Simulation summary

When monoclinic Cs₄Pb₄I₃Cl₉ (No. 6) (+1% biaxial strain in the (100) plane) is calculated with r2SCAN meta-GGA, the unit-cell parameter a is 9.463 angstrom, the lattice parameter b is 4.594 angstrom, the c-axis lattice parameter is 17.37 angstrom, the ρ is 4.532 g/cm3, the mean nearest-neighbor separation is 3.032 angstrom and the d_min(Pb–first shell) is 2.715 angstrom.
When tetragonal Sr₂NiO₂Cl₂ (No. 139) (spins ferromagnetic) is calculated with DFT (PBEsol), the unit-cell parameter a is 3.859 angstrom, the c-axis lattice parameter is 15.99 angstrom, the ρ is 4.697 g/cm3 and the mean nearest-neighbor separation is 2.405 angstrom. In the lab, Sr2NiO2Cl2 (I4/mmm) shows a = 4.039 Å (295 K, synchrotron powder XRD).
We ran HSE06 hybrid DFT on rhombohedral B₇As₃Sb₄ (No. 146) (-3.6% biaxial strain in the (0001) plane) and found that its unit-cell parameter a is 9.073 angstrom, its c-axis lattice parameter is 8.803 angstrom, its ρ is 6.250 g/cm3, its mean nearest-neighbor separation is 2.082 angstrom, its d_min(Sb–first shell) is 2.170 angstrom and its distance from Sb to its farthest first-shell neighbor is 2.250 angstrom.
When cubic HfFeZn₄ (No. 216) is calculated with DFT (PBEsol), the unit-cell parameter a is 6.905 angstrom, the ρ is 10.00 g/cm3 and the mean nearest-neighbor separation is 2.573 angstrom.
We ran rev-vdW-DF2 on monoclinic PdS₂O₅ (No. 15) (-1.2% biaxial strain in the (010) plane) and found that its unit-cell parameter a is 11.45 angstrom, its lattice parameter b is 6.375 angstrom, its c-axis lattice parameter is 6.306 angstrom, its ρ is 3.616 g/cm3, its mean nearest-neighbor separation is 1.604 angstrom and its d_min(S–first shell) is 1.517 angstrom.
We ran r2SCAN meta-GGA on tetragonal WMn₂Ge (No. 123) (+1.5% biaxial strain in the (001) plane) and found that its unit-cell parameter a is 3.020 angstrom, its c-axis lattice parameter is 5.617 angstrom, its ρ is 11.87 g/cm3, its mean nearest-neighbor separation is 2.551 angstrom, its d_min(Mn–first shell) is 2.546 angstrom and its distance from Mn to its farthest first-shell neighbor is 3.020 angstrom.
We ran r2SCAN+D3(BJ) on triclinic C₇H₅NS₅ (No. 2) (-0.5% uniaxial strain along [100]) and found that its unit-cell parameter a is 3.981 angstrom, its lattice parameter b is 10.29 angstrom, its c-axis lattice parameter is 12.08 angstrom, its ρ is 1.778 g/cm3, its mean nearest-neighbor separation is 1.340 angstrom and its d_min(S–first shell) is 1.352 angstrom.
When BaAlGeH (P3m1) (+1.5% uniaxial strain along [0001]) is calculated with DFT (PBEsol), the unit-cell parameter a is 4.318 angstrom, the c-axis lattice parameter is 5.166 angstrom, the ρ is 4.737 g/cm3, the mean nearest-neighbor separation is 2.149 angstrom, the d_min(Ge–first shell) is 2.533 angstrom and the distance from Ge to its farthest first-shell neighbor is 2.533 angstrom. Measurements on unstrained BaAlGeH (P3m1) find a = 4.345 Å (powder diffraction).
When rhombohedral Mg₂ScNi₉ (No. 166) is calculated with r2SCAN meta-GGA, the unit-cell parameter a is 4.734 angstrom, the c-axis lattice parameter is 23.37 angstrom, the ρ is 6.828 g/cm3, the mean nearest-neighbor separation is 2.455 angstrom, the d_min(Sc–first shell) is 2.733 angstrom and the distance from Sc to its farthest first-shell neighbor is 3.338 angstrom.
When rhombohedral FeIr₂Zn (No. 166) (spins parallel) is calculated with DFT (PBEsol), the unit-cell parameter a is 2.701 angstrom, the c-axis lattice parameter is 25.20 angstrom, the ρ is 15.82 g/cm3 and the mean nearest-neighbor separation is 2.589 angstrom.
We ran r2SCAN meta-GGA on tetragonal lithium thioantimonate (No. 139) and found that its unit-cell parameter a is 5.221 angstrom, its c-axis lattice parameter is 10.35 angstrom, its ρ is 3.189 g/cm3, its mean nearest-neighbor separation is 2.521 angstrom, its d_min(Li–first shell) is 2.587 angstrom and its distance from Li to its farthest first-shell neighbor is 2.770 angstrom.
When monoclinic OsS₂Br₁₂ (No. 12) (at 1 GPa) is calculated with r2SCAN+rVV10, the unit-cell parameter a is 13.58 angstrom, the lattice parameter b is 11.04 angstrom, the c-axis lattice parameter is 6.126 angstrom, the ρ is 4.637 g/cm3, the mean nearest-neighbor separation is 2.342 angstrom and the d_min(S–first shell) is 2.196 angstrom.
We ran r2SCAN+rVV10 on trigonal MnPdPtO₆ (No. 163) (spins ferromagnetic) and found that its unit-cell parameter a is 5.225 angstrom, its c-axis lattice parameter is 8.415 angstrom, its ρ is 7.553 g/cm3 and its mean nearest-neighbor separation is 1.947 angstrom.
We ran r2SCAN meta-GGA on orthorhombic Ta₃Ag (No. 65) (at 8 GPa) and found that its unit-cell parameter a is 3.370 angstrom, its lattice parameter b is 4.385 angstrom, its c-axis lattice parameter is 9.221 angstrom, its ρ is 15.86 g/cm3 and its mean nearest-neighbor separation is 2.765 angstrom.
When UNi2Ge2 (I4/mmm) is calculated with DFT (PBEsol), the unit-cell parameter a is 4.007 angstrom, the c-axis lattice parameter is 9.588 angstrom, the ρ is 10.80 g/cm3, the mean nearest-neighbor separation is 2.477 angstrom, the d_min(Ge–first shell) is 2.325 angstrom and the distance from Ge to its farthest first-shell neighbor is 2.433 angstrom. In the lab, it shows a = 4.106, c = 9.464 Å (diffraction).
When Al2Ga3N3As2 (C2) (-3% biaxial strain in the (001) plane) is calculated with HSE06 hybrid DFT, the unit-cell parameter a is 10.47 angstrom, the lattice parameter b is 4.760 angstrom, the c-axis lattice parameter is 7.791 angstrom, the ρ is 5.341 g/cm3, the mean nearest-neighbor separation is 2.018 angstrom and the d_min(Ga–first shell) is 1.960 angstrom.
We ran HSE06 hybrid DFT on orthorhombic SrSiOSe₂ (No. 19) and found that its unit-cell parameter a is 4.690 angstrom, its lattice parameter b is 8.302 angstrom, its c-axis lattice parameter is 12.41 angstrom, its ρ is 3.982 g/cm3 and its mean nearest-neighbor separation is 2.079 angstrom.
When orthorhombic HfRhP (No. 62) (-1.5% biaxial strain in the (001) plane) is calculated with r2SCAN meta-GGA, the unit-cell parameter a is 6.355 angstrom, the lattice parameter b is 3.711 angstrom, the c-axis lattice parameter is 7.465 angstrom, the ρ is 11.78 g/cm3, the mean nearest-neighbor separation is 2.487 angstrom and the d_min(Rh–first shell) is 2.411 angstrom.
We ran HSE06 hybrid DFT on rhombohedral In₂Al₃AsP₄ (No. 160) (-0.8% biaxial strain in the (0001) plane) and found that its unit-cell parameter a is 3.981 angstrom, its c-axis lattice parameter is 49.60 angstrom, its ρ is 3.728 g/cm3, its mean nearest-neighbor separation is 2.417 angstrom, its d_min(In–first shell) is 2.494 angstrom and its distance from In to its farthest first-shell neighbor is 2.554 angstrom.
When AgInS2 (R-3m) (at 16 GPa) is calculated with HSE06 hybrid DFT, the unit-cell parameter a is 3.618 angstrom, the c-axis lattice parameter is 18.25 angstrom, the ρ is 6.908 g/cm3, the mean nearest-neighbor separation is 2.566 angstrom, the d_min(S–first shell) is 2.547 angstrom and the distance from S to its farthest first-shell neighbor is 2.621 angstrom. As measured, AgInS2 (chalcopyrite, I-42d) at ambient pressure has a density of 4.97 g/cm³. As measured, AgInS2 (R-3m) at ambient pressure has a = 3.76, c = 19.364 Å (diffraction).
We ran HSE06 hybrid DFT on monoclinic Li₂HfZr₃N₆ (No. 8) (at 6 GPa) and found that its unit-cell parameter a is 16.08 angstrom, its lattice parameter b is 3.205 angstrom, its c-axis lattice parameter is 5.554 angstrom, its ρ is 6.800 g/cm3, its mean nearest-neighbor separation is 2.158 angstrom and its d_min(N–first shell) is 2.085 angstrom.
When trigonal Mg₄SnSiO₈ (No. 156) (-1% uniaxial strain along [1-100]) is calculated with r2SCAN meta-GGA, the unit-cell parameter a is 5.978 angstrom, the c-axis lattice parameter is 5.017 angstrom, the ρ is 3.947 g/cm3, the mean nearest-neighbor separation is 1.855 angstrom, the d_min(O–first shell) is 1.645 angstrom and the distance from O to its farthest first-shell neighbor is 2.126 angstrom.
We ran r2SCAN+rVV10 on triclinic SnC₂N₂Se₂ (No. 2) (at 3 GPa) and found that its unit-cell parameter a is 4.638 angstrom, its lattice parameter b is 5.733 angstrom, its c-axis lattice parameter is 10.00 angstrom, its ρ is 4.213 g/cm3, its mean nearest-neighbor separation is 1.493 angstrom and its d_min(Sn–first shell) is 2.207 angstrom.
When tetragonal CrSn₂O₆ (No. 136) (-0.8% uniaxial strain along [110]) is calculated with r2SCAN meta-GGA, the unit-cell parameter a is 4.623 angstrom, the c-axis lattice parameter is 9.422 angstrom, the ρ is 6.356 g/cm3, the mean nearest-neighbor separation is 1.947 angstrom, the d_min(O–first shell) is 1.895 angstrom and the distance from O to its farthest first-shell neighbor is 2.091 angstrom.